KY(TeO3)2 (space group Pnma) | r2SCAN+D3 | volume: 17.0 Å³ per atom [experimental value: volume 17.39 Å³/atom (298 K, diffraction)]
B2 GdRh | PBE0 | volume: 20.7 Å³ per atom [experimental value: volume 20.27 Å³/atom (diffraction)]